Computed values

PBEsol gives Pt7Ni in P2/m (+2% biaxial (001) strain at constant perpendicular cell length) a DOS within ~0.2 eV of EF of 1.775 states/eV per atom, a spin polarisation of the electronic states near the Fermi level of -20.67 %, a highest spin magnetic moment among all atomic sites of 0.815 μ_B, a strain energy per atom of 21.23 meV atom⁻¹ and a mean in-plane normal stress in the tension-positive convention of 10.96 GPa.
PBEsol gives ordered Sn0.2Ge0.8Te in Cm a ΔHf of -0.13 eV/atom.
HSE06 predicts that Ba2ZrTiO6 in Fm-3m has a calculated E_gap of 3.89 eV. In experiments on Ba2ZrTiO6 (alloy, Pm-3m), the band gap is 3.3 eV (diffuse reflectance).
PBE predicts that HfZr2TiO8 in Cm (at 8 GPa) has a direction-averaged hole mass mh (harmonic mean) of 2.916 m_0.
PBE predicts that rock-salt SnTe in Fm-3m (+1.5% biaxial strain in the (0001) plane) has a volume per atom of 33.3 Å^3/atom. Experimentally, unstrained SnTe (Fm-3m) has a volume of 31.11 Å³/atom (diffraction).
HSE06 gives ordered Sn0.125Ge0.125Si0.75 in Pm (+1.5% axial strain along [010] at fixed cross-section) (remark: doubtful: the step to a band edge, which was taken from another method's bands, may not hold here) a calculated E_gap of 0.86 eV.
r2SCAN+D4 predicts that InBeN in P2_1/c (keeping the LiBeN lattice) has a DOS within ~0.4 eV of EF of 0.123 states/eV per atom.
PBE gives SrPbTi2O6 in P4/mmm (ε_biax = -2% in the (001) plane) a volume per atom of 12.0 Å^3/atom.
PET-MAD-S 1.6 (machine-learned potential) predicts that HfNbAlC in P-3m1 (P-3m1 order with 0% unlike pairs) has a volume per atom of 15.4 Å^3/atom.
HSE06 predicts that w-boron nitride in P6_3mc has a calculated E_gap of 6.69 eV. Measurements on BN (phase not stated) find a band gap of 6.4 eV (300 K, indirect).
MACE-MPA-0 (machine-learned potential) predicts that ScNbIr6B in F-43m has a ΔHf of -0.66 eV/atom.
EAM (force field) predicts that FeCoNiPb in F-43m has a volume per atom of 15.7 Å^3/atom.
PBE+U gives CsNaCrF6 in Imma a ΔHf of -2.88 eV/atom.
PBEsol gives ordered Cs0.5Rb1.5Se3 in Cm (ε_biax = -1.5% in the (001) plane) a conduction-band effective mass of 0.49 m_0.
HSE06@PBE gives ordered In0.5Ga0.5P in Pmn2_1 (ε_[100] = -1%, uniaxial) a calculated E_gap of 1.81 eV. In the lab, unstrained In0.5Ga0.5P (phase not stated) shows a band gap of 1.8 eV.
PET-OMat-S (machine-learned potential) gives GdTaO4 in P2/c (+3% biaxial strain in the (001) plane) a volume per atom of 13.5 Å^3/atom. When unstrained GdTaO4 (P2/c) is measured, the volume is 12.61 Å³/atom (diffraction).